Cs₂NbF₇ (C2/c) by r²SCAN => mean Bader basin volume (Cs) 35.8 Å³, mean Bader basin volume (Nb) 8.4 Å³, mean Bader basin volume (F) 15.3 Å³
Pt2Ag5Au4 (P2/m) by r²SCAN => unscreened plasma energy of free electrons 5.75 eV, least unscreened plasma energy over polarisations 4.04 eV, plasmonic quality −ε1/ε2 at 633 nm 0.56, sunlight absorbed by an opaque piece 32 %, daylight through a 10 nm film 28 %, width of hyperbolic range 0.00 eV
Hf₃Rh₂Si₃ (Cmcm) by r²SCAN => states at the Fermi level per eV per atom of its element (Hf 5d) 0.80, states at the Fermi level per eV per atom of its element (Rh 4d) 0.58, states at the Fermi level per eV per atom of its element (Si 3p) 0.19
RbMgAcBr₆ (P3̄1c) by r²SCAN+rVV10 => nearest neighbours (Mg–Br) 2.69 Å, nearest neighbours (Ac–Br) 3.04 Å, nearest neighbours (Rb–Br) 3.37 Å
Mn₂Fe₂IrPtAl₂ (P4̄m2) by r²SCAN => energy of formation -0.5 eV/atom
ZrZn₈ (I4/mmm) by r²SCAN => plasma frequency 5.19 eV, rms Fermi velocity 6.97 ×10⁵ m/s, resistivity times mean free path 14.0 ×10⁻¹⁶ Ω m², lowest plasma frequency 4.94 eV, highest plasma frequency 5.64 eV, resistivity times mean free path along best axis 13.2 ×10⁻¹⁶ Ω m²
BaMgPtGa₂ (Imm2) by r²SCAN => plasma frequency 4.19 eV, rms Fermi velocity 6.17 ×10⁵ m/s, resistivity times mean free path 18.7 ×10⁻¹⁶ Ω m², lowest plasma frequency 3.78 eV, highest plasma frequency 4.58 eV, resistivity times mean free path along best axis 16.9 ×10⁻¹⁶ Ω m²
ordered W₀.₅Mo₀.₅B (Pmc2₁) by r²SCAN => permittivity at 633 nm (ε1) -8.3, permittivity at 633 nm (ε2) 24
Y₃AgSiS₇ (P6₃) by r²SCAN => mean Bader basin volume (Ag) 17.1 Å³, mean Bader basin volume (Y) 14.7 Å³, mean Bader basin volume (Si) 5.3 Å³, mean Bader basin volume (S) 25.9 Å³
TlEuOs₂O₈ (C2/c) by r²SCAN => computed band gap with spin-orbit coupling 0.00 eV
Ti₂IrGa (Cmmm) by r²SCAN => resistivity times mean free path along worst axis 20.3 ×10⁻¹⁶ Ω m²
SrBPO₅ (P3₁21) by r²SCAN => volume 12 Å³/atom; vs experimental value: volume = 11.54 Å³/atom (diffraction)
Ba₂AuI (R3m) by r²SCAN+rVV10 => states at Fermi level with spin-orbit coupling 0.13 per eV per atom
KTlPaCl6 (P-31c) by r²SCAN+rVV10 => energy of formation -2.1 eV/atom
Y₂CoGeO₆ (P2₁/c) by HSE06 => computed least direct gap 4.42 eV
Ba6As2P (P21/c) by r²SCAN+rVV10 => energy of formation -1.1 eV/atom